Simulation summary

Within r2SCAN, Zn3InAlSe5S (R3) is found to have an atomic volume of 24 Å3/atom.
As measured, unstrained Ga2Se2Te (I41md) has a volume of 28.26 Å³/atom (diffraction). Within BLYP, Ga$_{2}$Se$_{2}$Te (I4$_{1}$md, tetragonal) (+4.5% biaxial strain in the (100) plane) is found to have an atomic volume of 36 Å3/atom.
Pd$_{9}$In$_{2}$Sn (P-3m1, trigonal) was studied in r2SCAN, where its atomic volume equals 16 Å3/atom.
Nb$_{4}$TaCN$_{4}$ (P-6m2, hexagonal) was studied in rSCAN, where its atomic volume equals 11 Å3/atom.
In the lab, SrY2O4 (Pnma) shows a volume of 14.58 Å³/atom (diffraction). Within SevenNet-l3i5 (machine-learned potential), CaFe2O4-type strontium yttrium oxide is found to have an atomic volume of 15 Å3/atom.
Ga$_{3}$Al$_{2}$PAs$_{4}$ (R3m, rhombohedral) was studied in PBEsol, where its atomic volume equals 22 Å3/atom.
In experiments on HfO2 (P21/c), the volume is 11.53 Å³/atom (diffraction). tetragonal hafnium oxide was studied in HSE06, where its atomic volume equals 11 Å3/atom.
Within HSE06, LaTiBiO6 (P312) is found to have an atomic volume of 14 Å3/atom.